Computed values

* tetragonal AgAlSe₄Zn₂ [I4̄2m]: HSE calculated minimum direct energy gap 2.26 eV, calculated band gap with SOC 2.18 eV
* TiMnSi2 [Pbam], (110) surface: r²SCAN surface energy per unit area 1.85 J/m²
* monoclinic HgO₄Y₂(001) slab [C2/m]: r²SCAN surface energy per unit area 0.64 J/m²
* defect chalcopyrite CdGa₂Te₄ [I4̄]: r2SCAN+rVV10 formation energy -0.44 eV atom⁻¹
* orthorhombic Ho₂Te₃(010) slab [Fddd]: r2SCAN+rVV10 surface energy per unit area 0.53 J/m²
* Gd2Pt [Pnma]: r²SCAN crystallographic density D_x 10.97 g cm⁻³, decomposition energy (negative if stable) 10 meV/atom, crystal binding energy relative to isolated atoms 5.49 eV atom⁻¹, electronic density of states at the Fermi level N(E_F) 0.85 per eV per atom
* MgCd3S4 [P-43m]: r²SCAN (remark: no self-trapped carrier was found) self-trapped hole (STH) binding energy 0.00 eV
* Ag2HgGeS4 [Pc], (010) surface: DD-RSH-CAM, as a correction to r2SCAN+rVV10 DD-RSH-CAM ionization potential 6.63 eV, electron affinity χ calculated with DD-RSH-CAM 4.68 eV
* fingerite (Cu₁₁O₂₆V₆): r2SCAN+U+rVV10 bulk modulus B_0 88 GPa
* orthorhombic BaLiSb [Pnma]: HSE calculated minimum direct energy gap 1.05 eV, calculated band gap with SOC 0.88 eV
* tetragonal Be₂Nb₅Sb [I4/mcm]: r2SCAN+rVV10 formation energy -0.28 eV atom⁻¹
* Sc4BiS2 [Cmcm]: r2SCAN+rVV10, with faces that a learned potential relaxed and DFT didn't formation energy of a 5 nm nanoparticle from MLIP-relaxed slabs (no DFT relaxation) -1.342 eV atom⁻¹
* Co2PtTe6 [P-31m]: GGA-PBEsol bulk modulus B_0 64 GPa
* tetragonal La₃N₆V₂ [I4/mmm]: r²SCAN average volume per atom 13.8 Å3/atom [measured: volume = 14.01 Å³/atom (diffraction)]
* orthorhombic Pd₃Se(001) slab [Cmcm]: r²SCAN E_vac − E_F 4.72 eV
* Ti3InN [Pm-3m]: r2SCAN, Reuss's bound at 300 K Reuss bulk modulus K_R at 300 K (r2SCAN) 146.3 GPa
* Ba12La8Ti8Nb7SbO60 [P3m1]: HSE calculated E_gap 4.05 eV
* orthorhombic Al₂FeNi₅(041) slab [Pbam]: r²SCAN E_vac − E_F 4.86 eV
* trigonal Bi₇O₄₈Ru₁₆Sb [P3̄1m]: r²SCAN maximum local magnetic moment 1.31 Bohr magnetons, magnetization 0.00 T, energy of the lowest non-ferromagnetic order relative to the ferromagnetic state -49 meV per magnetic atom
* rhombohedral C₃Hf₄Pd [R3̄m]: HSE net magnetic moment μ 0.00 μB/atom
* tetragonal AgCu₂SbSe₄ [I4̄2m]: r²SCAN net magnetic moment μ 0.00 μB/atom
* YHgCd2 [Cmcm], (110) surface: r²SCAN (remark: on (110), next to Cd and Y) r2SCAN activation energy for H₂ dissociation from the gas phase 0.152 eV, r2SCAN E_act for H₂_ads dissociation 0.38 eV, energy of the H₂ dissociation transition state with the r2SCAN functional 0.15 eV, r2SCAN energy of H₂ fragments coadsorbed on neighboring sites -0.14 eV
* trigonal Bi₄GeTe₇ [P3̄m1]: HSE06+D3 calculated minimum direct energy gap 0.73 eV, calculated band gap with SOC 0.12 eV, crystallographic density D_x 8.00 g cm⁻³, decomposition energy (negative if stable) 4 meV/atom [measured: band gap = 0.21 eV (powder, temperature dependence of resistivity in the intrinsic region), band gap = 0.22 eV (0 K), density = 7.61 g/cm³ (hexagonal)]
* monoclinic Ba₅Ge₂N₆ [C2/c], Zn substitutional on Ge (Zn_Ge): the study of a defect (r2SCAN, against HSE06's band edges) defect formation energy E_f (E_F at midgap, most favorable chemical potentials) 1.72 eV, defect formation energy E_f (most stable site, E_F at mid-gap, growth conditions favoring the defect) 1.72 eV
* monoclinic C₂TaTi₂ [C2/c]: DFT-LDA calculated E_gap 0.00 eV
* orthorhombic As₂Ge(010) slab [Pbam]: r2SCAN+D4 ionization energy 5.14 eV
* rhombohedral Ho₅S₄Te [R3̄m]: r²SCAN (remark: 4f moments left out) net magnetic moment μ 0.00 μB/atom
* hexagonal GeRuSc [P6̄2m]: r²SCAN surface energy of the most stable facet and termination 1.55 J/m²
* hexagonal GaLuO₃ [P6₃cm]: DD-RSH-CAM with spin-orbit coupling calculated DD-RSH-CAM direct–fundamental gap difference E_g,dir − E_g 0.06 eV
* orthorhombic K₃TaTe₄ [Pnma]: HSE calculated E_gap 2.07 eV
* CoMn2Ti2S8 [C2/m]: HSE calculated E_gap 0.00 eV
* rhombohedral Ga₂SeTe [R3m]: G0W0 from r2SCAN (with r2SCAN's spin-orbit coupling added) calculated minimum direct band gap (G0W0+SOC) 1.40 eV, calculated G₀W₀+SOC gap difference E_g(direct) − E_g(fundamental) 0.00 eV